Simulation summary

| Compound | Space group | System | Theory | Result | measured |
|---|---|---|---|---|---|
| ZnO | F4̄3m | under +5.4% shear between [001] and [110] | GGA-PBE | hole mass (harmonic mean over directions) 0.411 m_e | unstrained ZnO (wurtzite, P63mc): hole mass 0.59 m_e (single value) |
| Bi₂Mg₂Ca | P3̄m1 | - | PBEsol+D3(BJ)-ATM | volume 28.2 Å³ per atom | volume 29.76 Å³/atom (diffraction) |
| NiCdAg₃Se₄ | P4̄3m | ferromagnetic (001) planes stacked antiferromagnetically | RPBE | density of states within about 0.4 eV of the Fermi level 0.780 states/eV per atom; largest spin moment on one atom 0.939 μB | - |
| ZnCd₂F₆ | Immm | at 3 GPa | GGA-PBEsol | mean electron mass 0.37 electron masses | - |
| Mo4HgPb | C2/m | - | r²SCAN | density of states at the Fermi level 0.618 states/eV per atom | - |
| TiHfMn₂O₆ | R3 | - | SevenNet-0 (machine-learned potential) | bulk modulus 142 GPa | - |
| Sn₂NiO₅ | Cmcm | - | PBE+U | net moment 0.00 μB per atom | - |
| Ga₄P₃As | Cm | under uniaxial strain of +3% in the [010] direction | revPBE+D3(BJ) | hole mass (harmonic mean over directions) 0.180 m_e | - |